According to r2SCAN+rVV10, calcium tantalum nitride (CaTaN₂) (#194) has a ratio of the second-largest to the largest principal plasma energy of 1.
At the HSE06 level, NaHgF3 (R3c) shows a calculated bandgap of 3.43 eV.
At the PBEsol level, lanthanum palladium copper silicide (LaPdCuSi₂) (#119) shows an electron-phonon resistivity at 300 K along the direction of highest conductivity of 9.87 μΩ·cm, a maximum-to-minimum directional resistivity ratio of 1.67, a ρph(77 K) from Ziman's resistivity formula of 2.08 μΩ·cm, a phonon-limited temperature coefficient of resistivity α (300 K) of 0.37 % per K, a Drude relaxation time at 300 K of 13.1 fs and a Drude plasma frequency ωp from PBEsol of 5.26 eV.
At the r2SCAN+rVV10, for the best-conducting or the mean polarisation level, lithium titanium sulfide (Li₂Ti₃S₆) (#148) shows a lowest plasmon energy for the electric field along the most conductive direction or averaged over directions of 1.01 eV.
According to PBEsol, hafnium gold carbide (Hf₂AuC) (#194) has a room-temperature resistivity of 36.2 μΩ·cm.
At the r2SCAN+rVV10 level, calcium silver tin telluride (Ca₂Ag₂Sn₂Te₅) (#164) shows a mass density of 5.92 g/cm3, an E_hull (compound itself excluded from the hull) of 35 meV atom⁻¹ and a cohesive energy of 3.54 eV atom⁻¹.
At the phonons alone in r2SCAN, at 300 K level, RbPdPb (P21/m) shows a r2SCAN electron mean free path at 300 K of 7.4 nm.
According to r2SCAN+rVV10, Au2S (Pn-3m) has a volume per atom of 24.1 Å^3/atom. When it is measured, the volume is 21.09 Å³/atom (diffraction).
At the anisotropic Eliashberg theory in PBEsol level, B2 C1 Pt2 Th1 (#139) shows a Tc obtained by solving the anisotropic Eliashberg equations of 9.8 K. Measurements on B2 C1 Pt2 Th1 (I4/mmm) find a superconducting temperature of 6.5 K (LuNi2B2C type).
According to HSE06, α-MgCl2 (R-3m) has a calculated Eg^dir of 6.97 eV. Experimentally, MgCl2 (R-3m) has a band gap of 7.5 eV (estimated from Cl K X-ray emission and absorption spectra).
According to r2SCAN+D4, CdI2-type GeI2 (P-3m1) has an E_exf of 10.0 meV/Å².
According to Boltzmann equation in r2SCAN, strontium zinc arsenide (SrZn₂As₂) (#164) (temperature: 300, grain: 50) has a lattice thermal conductivity (κxx + κyy + κzz)/3 at 300 K (r2SCAN, BTE) of 4.95 W m-1 K-1, a worst-direction phonon thermal conductivity kph at 300 K (Boltzmann transport, r2SCAN) of 3.32 W m-1 K-1, a lattice thermal conductivity anisotropy ratio κ_max/κ_min at 300 K (BTE, r2SCAN) of 1.74, a mean fractional phonon linewidth at T = 300 K from r²SCAN Boltzmann transport calculations of 2.1 %, a coherence fraction κC/(κP + κC) at 300 K from r2SCAN BTE calculations of 2 % and a r2SCAN κph at 300 K for a crystallite size of 50 nm of 2.7 W m-1 K-1.
At the PET-OMat level, AcB2C2 (P4/mbm) shows a (∂P/∂T)_V at 300 K (MLIP) of 2.16 MPa/K.
At the r2SCAN level, calcium carbide (CaC) (#71) shows a mass density of 2.48 g/cm3, an E_hull (compound itself excluded from the hull) of 154 meV atom⁻¹, a cohesive energy of 4.93 eV atom⁻¹ and a DOS at the Fermi level of 0.59 per eV per atom.
At the r2SCAN level, sodium calcium titanium oxide (Na₂CaTiO₄) (#121) shows a formation energy from the elements of -2.72 eV atom⁻¹.
At the PBEsol level, YTe (P-6m2) shows a mass density of 6.34 g/cm3 and a DOS at the Fermi level of 0.47 per eV per atom.
At the r2SCAN level, α-Na₂IrO₃ shows an average 400–700 nm optical absorption per particle volume for a small spherical nanoparticle in water of 1.7 μm² per μm³.
At the r2SCAN level, GaRhO3 (C2/m) (temperature: 300) shows a lattice thermal conductivity along the most conductive direction at 300 K (BTE, r2SCAN) of 72.16 W m-1 K-1, a κL (avg., isotopically pure, 300 K, r2SCAN-BTE) of 44.47 W m-1 K-1, a 4-phonon to total scattering rate ratio for heat-carrying modes (phonon BTE, r2SCAN, 300 K) of 5 % and a phonon mean-free-path at a normalised accumulated thermal conductivity of 0.5 at 300 K (Peierls–Boltzmann equation, r²SCAN) of 122.9 nm.
According to rev-vdW-DF2, F1 I2 Sr1 (#129) has a net magnetic moment μ of 0.00 μ_B/atom.
At the PBE level, the Li-Mg-Pt compound LiMgPt₂ (#194) shows a volume per atom of 15.3 Å^3/atom.
According to r2SCAN, calcium antimonide (Ca₃Sb₂) (#164) has a formation energy from the elements of -1.20 eV atom⁻¹. Experiment gives it a formation enthalpy of -728 kJ/mol (La2O3 type (D5_2), 298 K).
At the HSE06 level, Cl7 Nb2 O1 (#8) shows a calculated Eg^dir of 2.23 eV.
According to r2SCAN+rVV10, the Lu-Pt compound Lu₂Pt (#62) has a calculated bandgap of 0.00 eV.
At the r2SCAN level, magnesium arsenide (MgAs) (#225) shows a net magnetic moment μ of 0.00 μ_B/atom.
According to HSE06, MgInBr3 (Cmcm) has a calculated bandgap of 3.34 eV.
According to HSE06, strontium calcium tin oxide (SrCaSn₂O₆) (#44) has a net magnetic moment μ of 0.00 μ_B/atom.
According to PBEsol, quasi-harmonic to first order, zirconium tin boride (Zr₅Sn₃B) (#193) has a PBEsol mean coefficient of linear thermal expansion (CLTE) between 300 and 1000 K of 8.2 10⁻⁶/K, a direction-averaged linear CTE at 300 K from PBEsol of 7.8 10⁻⁶/K, a mode-averaged Grüneisen parameter at 300 K calculated with the PBEsol functional of 1.44 and a PBEsol temperature derivative of pressure at constant volume at 300 K of 2.80 MPa/K.
At the r2SCAN level, F3 P1 Zn3 (#221) shows a volume per atom of 13.8 Å^3/atom.
According to HSE06, As1 B1 Ca3 O3 (#167) has a calculated Eg^dir of 2.96 eV.
According to r2SCAN+rVV10, for the best-conducting or the mean polarisation, barium copper phosphide (BaCu₂P₂) (#139) has a lowest plasmon energy for the electric field along the most conductive direction or averaged over directions of 1.73 eV.
According to HSE06, Al1 N1 O4 (#11) has a calculated Eg^dir of 5.45 eV.
At the PBEsol level, TiNbMo4 (P4/mmm) (wavelength: 633, thickness: 10) shows a smallest principal plasma frequency ħω_p of 5.41 eV, a ratio of the second-largest to the largest principal plasma energy of 1, an optical reflectivity at a wavelength of 633 nm of 61 %, a plasmonic FOM (−Re ε/Im ε) at 633 nm of 0.03, a L* colour parameter of 83 and an a* (+ red, − green) of -2.